Task: estimate the DFT-PBE result for a 2D sheet of BiSbSeTe2.
Answer: electron affinity 4.48 eV

Task: estimate the DFT-PBEsol result for the (11-20) surface of rhombohedral Bi2PdPtY2 (R3m, no. 160) (film 4.7 angstroms in thickness).
Answer: electron affinity 3.44 eV

Q: What does DFT-PBEsol give for the (11-20) surface of rhombohedral Sn2Pb3SSe4 (R3m, no. 160) (film 4.2 angstroms in thickness)?
A: The electron affinity is 3.39 eV.

Task: estimate the PBEsol+D3(BJ) result for the (010) surface of NaNO2 (Imm2) (10.8 Å film).
Answer: electron affinity 4.33 eV

Q: What does DFT-PBEsol give for the (10-10) surface of trigonal GaAl5As6 (P31m, no. 157) (film 12.1 angstroms in thickness)?
A: The electron affinity is 4.07 eV.

In experiments on HfO2 (phase not stated), the electron affinity is 2.7 eV.
Q: What does HSE06@PBE give for the (001) surface of rutile HfO2 (P42/mnm) (14.6 Å film)?
A: The electron affinity is 1.65 eV.

Task: estimate the DFT-PBEsol result for a 2D sheet of CdAsO3.
Answer: electron affinity 6.17 eV

Task: estimate the DFT-PBE result for the (010) surface of orthorhombic GaIn2As2Sb (Imm2, no. 44) (film 19.6 angstroms in thickness).
Answer: electron affinity 4.32 eV

Q: What does hybrid DFT (HSE06) give for a sheet of 2H-WSSe (P63mc) (2 layers) (remark: doubtful)?
A: The electron affinity is 3.12 eV.

In experiments on AgCl (Fm-3m), the electron affinity is 3 eV.
Task: estimate the DFT-PBEsol result for the (001) surface of rock-salt silver chloride (film 14.0 angstroms in thickness).
Answer: electron affinity 4.26 eV

Task: estimate the vdW-DF-cx result for the (110) surface of tetragonal SnPb4Se5 (I4/mmm, no. 139) (film 12.1 angstroms in thickness).
Answer: electron affinity 3.46 eV

Q: What does DFT (LDA) give for the (010) surface of monoclinic LiNaS2 (C2/m, no. 12) (film 6.9 angstroms in thickness)?
A: The electron affinity is 3.74 eV.

Experimentally, GeS (Pnma) has an electron affinity of 4.11 eV (photoemission ionisation energy minus band gap).
Q: What does vdW-DF-cx give for a 2D sheet of orthorhombic germanium monosulfide (5-layer slab)?
A: The electron affinity is 3.64 eV.

Q: What does DFT-PBE give for the (010) surface of Al2GeSiO7 (Cm) (11.8 Å film)?
A: The electron affinity is 4.16 eV.

Q: What does DFT (r2SCAN) give for the (11-20) surface of wurtzite magnesium selenide (P63mc, no. 186) (film 6.3 angstroms in thickness)?
A: The electron affinity is 2.89 eV.

Q: What does DFT-PBE give for a sheet of TaSeSI2?
A: The electron affinity is 3.72 eV.